Calculated properties

Crystal	Symmetry	Case	Method	Remark	Result	lab value
hexagonal Ag3Ge	P-6m2	(11-20) face, slab thickness = 5.7 Å	DFT-LDA	doubtful	density of states within about 0.2 eV of the Fermi level 0.290 states/eV per atom	-
monoclinic In2Al5P7	Cm	silicon atom occupying an aluminum lattice site (site 5 of 5), substitution level 1/15	DFT (PBE)	-	lattice constant a 6.884 Å; lattice constant b 3.982 Å; lattice constant c 22.84 Å; mean distance from the doped site to its 4 nearest neighbours 2.344 Å; change in volume per atom -0.455 %	-
orthorhombic Nb2AsP	Imm2	(100) face, slab thickness = 8.4 Å	DFT-LDA	-	mean distance to the nearest neighbour 2.463 Å; distance between the film's outermost nuclei 6.843 Å; shortest distance between two atoms 2.337 Å	-
triclinic CsKTl2O2	P-1	-	r2SCAN meta-GGA	-	static dielectric constant 10.0	-
15R-silicon carbide	R3m	nitrogen atom occupying a carbon lattice site (site 1 of 5), substitution level 1/20	r2SCAN meta-GGA	doubtful: it includes the strain energy of another functional's geometry	substitution energy -0.02 eV	-
trigonal SnSi2Ge3	P3m1	(11-20) face, 8.1 Å layer with hydrogen surface passivation	DFT (PBEsol)	-	distance between the film's outermost nuclei other than H 6.452 Å; shortest distance between two atoms other than H 2.391 Å	-
Sn2GeTe4Se2	-	isolated sheet	DFT-LDA	-	density of states within about 0.4 eV of the Fermi level 0.477 states/eV per atom; energy of mixing from Sn2GeSe6 and Sn2GeTe6 as such sheets 4.486 meV/atom	-
tetragonal GaAl2Sb3	I-4m2	selenium atom occupying an antimony lattice site (next to 4 Al), substitution level 1/15	r2SCAN meta-GGA	-	substitution energy 0.12 eV	-
triclinic Sb6SeTe8	P1	-	PBE+D3(BJ)	-	calculated gap between filled and empty levels 0.093 eV	-
BiSbTe3	-	silicon atom occupying an antimony lattice site in a sheet, +0.8% in-plane biaxial strain, 14.3% Si doping	HSE06 hybrid DFT	-	ionization potential 5.30 eV	-
KH	Fm-3m	(001) surface, 16.8 Å film	HSE06 hybrid DFT	doubtful: the cell, or its vacuum, may be too small for this result	calculated smallest direct gap 4.369 eV	-
orthorhombic CaAg	Cmcm	-	DFT (PBE)	-	lattice constant a 4.099 Å; lattice constant b 11.39 Å; lattice constant c 4.679 Å	a = 4.08, b = 11.48, c = 4.65 Å (diffraction, on the paper's own axes)